Computed values

[r2SCAN+rVV10] Al2Cl4Li2SSe in P-1: heat of formation = -1.68 eV per atom
[r²SCAN] Al4C5Zr2 in R-3m: atomic volume = 12.0 A^3/atom; vs lab value: Al4C5Zr2 (R3m): volume 11.86 Å³/atom (diffraction)
[constrained RPA (on PBEsol's bands without spin)] CuO5Sr2Ti in P4/mmm: cRPA Hubbard U for the frontier d bands = 2.8 eV, frontier d-band interaction-to-bandwidth ratio U/W (cRPA) = 2.29, energy needed to transfer an electron from one ion to another, normalized by its orbitals' broadening from hopping = 2.61
[r2SCAN+U] BiFeO6Ra2 in Fm-3m: computed VBM–CBM gap = 0.24 eV
[the learned potential PET-MAD, at its own relaxed structure and not DFT's] HgPbRh in P4/mbm: volume V from ML-potential-only geometry optimization = 21.62 A^3/atom, MLIP formation energy of the MLIP-relaxed structure = -0.090 eV per atom, distance to the convex hull for the structure optimised solely with a machine-learnt potential = 21 meV atom⁻¹
[r²SCAN] HgNi2SbTe2 in P63/mmc: net spin moment = 0.00 μB/atom
[r2SCAN+U] CoF6KPd in P2/m: net spin moment = 0.00 μB/atom
[HSE06] Cs2F5Pd in P4/mmm: site magnetic moment (max.) = 0.57 μ_B, spontaneous magnetization = 0.00 T